Computed values

Task: estimate the r²SCAN+D3(BJ) result for ordered InTe0.5Se0.25S0.25 [Pm].
Answer: theoretical band gap Eg 0.98 eV

Q: What does LDA (VWN) give for Ag2In2Sn [Cm]?
A: The theoretical band gap Eg is 0.00 eV.

Task: estimate the GFN1-xTB (tight binding) result for TiW2MoS8 [P3m1] (+3% uniaxial strain along [11-20], other dimensions held).
Answer: theoretical band gap Eg 0.00 eV

Q: What does PBEsol give for ordered Ga0.75In0.125Al0.125N [P-42m]?
A: The theoretical band gap Eg is 1.53 eV.

Task: estimate the PBEsol result for LiMgPdHg [F-43m].
Answer: theoretical band gap Eg 0.00 eV

Task: estimate the PBE result for cubic perovskite SrNbO3 [Pm-3m] (-0.75% biaxial strain in the (001) plane).
Answer: theoretical band gap Eg 0.00 eV

Task: estimate the PBE result for Sr2HfMnO6 [P4/mmm] (+3% uniaxial strain along [100]) (remark: not the ground state).
Answer: theoretical band gap Eg 0.00 eV

Q: What does PBEsol give for Pb3Zn2S3Se2 [R3m]?
A: The theoretical band gap Eg is 0.73 eV.

Q: What does GW (G₀W₀@PBEsol) give for ordered Si0.5Ge0.5 [R-3m] (+1% biaxial strain in the (0001) plane)?
A: The theoretical band gap Eg is 0.89 eV.
Experiment gives Si0.5Ge0.5 (alloy, amorphous) an optical gap of 1.45 eV (film, hydrogenated a-Si,Ge:H, about 50 at.% Ge, glow discharge, Tauc plot).

Q: What does PBEsol give for IrTe2 [C2/m] (+2% biaxial strain in the (001) plane, other dimensions held)?
A: The theoretical band gap Eg is 0.00 eV.
As measured, unstrained IrTe2 (C2/m) has a band gap of 0 eV (a metal, no gap).

Task: estimate the GW (G₀W₀@PBE) result for zinc-blende ZnO (+3% biaxial strain in the (111) plane, other dimensions held).
Answer: theoretical band gap Eg 1.41 eV
As measured, unstrained ZnO (zinc blende, F-43m) has a band gap of 3.27 eV.

Task: estimate the HSE06@PBE result for Ga2AlN3 [Cm] (-1.5% biaxial strain in the (100) plane).
Answer: theoretical band gap Eg 3.76 eV
When Ga2AlN3 (alloy, P63mc) is measured, the band gap is 4.09 eV (film, photoluminescence peak).

Q: What does PBE give for gray antimony (Sb) (+3.6% biaxial strain in the (0001) plane, other dimensions held)?
A: The theoretical band gap Eg is 0.00 eV.
As measured, unstrained Sb (amorphous) has a band gap of 0.1 eV.

Q: What does HSE06@PBE give for tetragonal LaOCl (+3% biaxial strain in the (001) plane, other dimensions held)?
A: The theoretical band gap Eg is 6.80 eV.

Q: What does r²SCAN+rVV10 give for α-AgF2 [Pbca] (+3% biaxial strain in the (001) plane)?
A: The theoretical band gap Eg is 0.00 eV.
When unstrained AgF2 (alpha-AgF2, Pbca) is measured, the band gap is 2.2 eV (ceramic, spectroscopic ellipsometry).

Q: What does HSE06 give for ZrNF [P-43m]?
A: The theoretical band gap Eg is 3.75 eV.

Task: estimate the PBE result for rhombohedral KNbO3.
Answer: theoretical band gap Eg 2.46 eV

Task: estimate the PBE0 result for MgZnO2 [Cm] (at 6 GPa).
Answer: theoretical band gap Eg 4.53 eV
In the lab, MgZnO2 (alloy, P63mc) shows a band gap of 4.5 eV (film).

Q: What does WC give for a sheet of VNbS4 (-2% uniaxial strain along a shortest lattice vector)?
A: The theoretical band gap Eg is 0.00 eV.

Q: What does r2SCAN give for Mg3ZnS4 [C2/m] (+2.4% biaxial strain in the (010) plane, other dimensions held)?
A: The theoretical band gap Eg is 2.05 eV.

Q: What does PBE give for Mn2Pt3Ni3 [P4mm]?
A: The theoretical band gap Eg is 0.00 eV.

Q: What does PBE give for SnNbMoSe6 [P3m1] (at 8 GPa)?
A: The theoretical band gap Eg is 0.00 eV.

Task: estimate the HSE03 result for a sheet of ordered Hf0.5Ti0.5SSe (+1.6% biaxial strain in its plane).
Answer: theoretical band gap Eg 0.90 eV

Task: estimate the PBE0@PBE result for ordered Cd0.75Zn0.25S [P3m1] (on the lattice of Cd3ZnSe4).
Answer: theoretical band gap Eg 2.62 eV